formula & symmetry & system & functional & remark & result & experimental value \\
\hline
K$_{4}$CdP$_{2}$ & R$\bar{3}$m, #166 & uniaxial [11$\bar{2}$0] strain of -0.8% & DFT (PBEsol) & - & cell volume per atom 34.9 A^3/atom & - \\
Al$_{4}$TeSe$_{2}$S & P3m1, #156 & uniaxial [1$\bar{1}$00] strain of -1.6% & PBE+D3(BJ) & doubtful: the gap is so narrow that the bands may be inverted & hole effective mass m$_{h}$* harmonically averaged over directions 0.306 m_e & - \\
InGaN$_{2}$ & P3m1, #156 & +1.5% shear deformation between [11$\bar{2}$0] and [1$\bar{1}$00] & PET-OMat-S (machine-learned potential) & - & ΔE vs. the undeformed cell 0.720 meV/atom; shear stress σ$_{s}$ 1.105 GPa & - \\
Cs2TlGaI3F3 & R3m & - & DFT (PBE) & - & cell volume per atom 36.4 A^3/atom & - \\
PdFeCo & I4mm & on the lattice of MnFeCo & DFT (PBE) & - & magnetization M 1.42 μB/atom & - \\
C$_{2}$GeSi & C2/m, #12 & pressurized to 6 GPa & PBE+D3 & - & cell volume per atom 10.8 A^3/atom & - \\
MoWSe$_{4}$ & - & freestanding sheet & DFT (PBE) & - & ionization potential (IP) 5.22 eV & - \\
BiRuO$_{3}$ & R3c, #161 & +6.75% shear deformation between [0001] and [1$\bar{1}$00] & r2SCAN meta-GGA & - & DOS within ~0.2 eV of E$_{F}$ 0.633 states/eV per atom; ΔE vs. the undeformed cell 14.71 meV/atom; shear stress σ$_{s}$ 5.719 GPa & - \\
In$_{2}$O & Pn$\bar{3}$m, #224 & - & DFT-LDA & - & DOS within ~0.2 eV of E$_{F}$ 0.518 states/eV per atom; second-order elastic constant C$_{44}$ -12.56 GPa & - \\
SnSi$_{5}$ & P3m1, #156 & - & DFT-LDA & - & cell volume per atom 21.5 A^3/atom & - \\
GeSi$_{4}$C$_{5}$ & I$\bar{4}$, #82 & - & DFT (PBEsol) & - & bulk modulus B$_{0}$ 214 GPa & - \\
Na$_{2}$O & Pn$\bar{3}$m, #224 & pressurized to 2 GPa & DFT (PBEsol) & - & cell volume per atom 19.7 A^3/atom & Na2O (Fm-3m) at ambient pressure: volume = 14.25 Å³/atom (diffraction) \\